GGA-PBEsol predicts that yttrium nickel gallium germanide (Y2Ni4GaGe3) (P-4m2) has an atomic volume of 15.5 Å3/atom.

r²SCAN+D3(BJ)-ATM predicts that Bi2Si2O7 (C2/m) has an atomic volume of 13.7 Å3/atom.

PET-OMAD-S (machine-learned potential) predicts that Cd5HgS3Te2Se (Cm) has an atomic volume of 28.3 Å3/atom.

GGA-PBEsol gives L12 TaRh3 (Pm-3m) an atomic volume of 14.2 Å3/atom. As measured, it has a volume of 14.38 Å³/atom (diffraction).

PET-OMat-S (machine-learned potential) gives the V-Co compound V2Co3 (P2_1/m) an atomic volume of 11.5 Å3/atom.

SevenNet-l3i5+D3(BJ) (machine-learned potential) gives TiP2O6F2 (P-3) an atomic volume of 13.3 Å3/atom.

r²SCAN gives the Ba-Ni-Cu compound BaNiCu2 (R-3m) an atomic volume of 20.6 Å3/atom.

r²SCAN gives MoGa2SbO8 (Cmmm) (remark: not the ground state) an atomic volume of 10.7 Å3/atom.

r²SCAN predicts that manganese gallium germanide (Mn8Ga3Ge) (Amm2) has an atomic volume of 15.6 Å3/atom.

GGA-PBEsol predicts that the Sr-Pt-Ga compound SrPtGa3 (I4mm) has an atomic volume of 20.1 Å3/atom.

GGA-PBEsol predicts that the Ag-Cu compound Ag3Cu2 (P4/mmm) has an atomic volume of 14.5 Å3/atom.

PET-OMAD-S (machine-learned potential) gives Sr3Li2AuSn3 (R32) an atomic volume of 26.5 Å3/atom.

MACE-MPA-0 (machine-learned potential) gives copper cobalt antimonide (Cu9CoSb2) (P-3m1) an atomic volume of 13.8 Å3/atom.

HSE gives the Mo-Ni compound MoNi7 (Amm2) an atomic volume of 11.0 Å3/atom.

HSE gives the Y-Sc-Al compound Y3ScAl4 (Im-3m) an atomic volume of 22.2 Å3/atom.

HSE predicts that LiAgPbMnCl6 (R3) has an atomic volume of 25.6 Å3/atom.

GGA-PBEsol gives the Fe-Ga compound Fe6Ga (C2/m) an atomic volume of 11.4 Å3/atom.

PET-OMat-S (machine-learned potential) predicts that the Nb-Au compound NbAu4 (I4/mmm) has an atomic volume of 17.9 Å3/atom.

GGA-PBEsol predicts that Sc4Ru8Ga2AlIn (I4/mmm) has an atomic volume of 14.9 Å3/atom.

rev-vdW-DF2 gives titanium selenide (TiSe) (Cmme) (remark: doubtful: it relaxed to a cell whose proportions differ from the given one's by over 8%) an atomic volume of 18.2 Å3/atom. As measured, TiSe (P63/mmc) has a volume of 17.06 Å³/atom (diffraction).

r²SCAN predicts that Si (C2/m) has an atomic volume of 21.6 Å3/atom. In the lab, Si (Fd-3m) shows a volume of 20.02 Å³/atom (298 K, diffraction).

GGA-PBEsol predicts that the Hf-Nb-In compound Hf5Nb3In4 (Cm) (remark: doubtful: it relaxed to a cell whose proportions differ from the given one's by over 8%) has an atomic volume of 20.1 Å3/atom.

HSE predicts that Bi6O8ICl (I4/mmm) has an atomic volume of 18.6 Å3/atom.

BEEF-vdW gives SrCaPd6Ga (Cm) an atomic volume of 19.7 Å3/atom.

r²SCAN predicts that titanium germanide (TiGe2) (P6_222) has an atomic volume of 15.8 Å3/atom. Experiment gives TiGe2 (Fddd) a volume of 15.97 Å³/atom (diffraction).

MACE-MPA-0 (machine-learned potential) gives KGdS2 (R-3m) an atomic volume of 26.9 Å3/atom. As measured, it has a volume of 26.29 Å³/atom (293 K, diffraction).

r²SCAN predicts that Al3Ga5N4P4 (P1) has an atomic volume of 15.2 Å3/atom.

r²SCAN+SOC predicts that the Sc-Cu-Sn compound Sc2Cu2Sn (Cmmm) has an atomic volume of 18.2 Å3/atom.

MACE-MPA-0 (machine-learned potential) gives VFeSb (P63/mmc) an atomic volume of 14.7 Å3/atom.

SevenNet-0 (machine-learned potential) predicts that CdHg2ZnS4 (I-42m) has an atomic volume of 25.1 Å3/atom.

r²SCAN gives calcium palladium tin germanide (CaPdSnGe) (Cmc2_1) an atomic volume of 21.3 Å3/atom.

PET-OMat-S (machine-learned potential) predicts that the Ag-Cu compound Ag2Cu7 (Immm) has an atomic volume of 13.2 Å3/atom.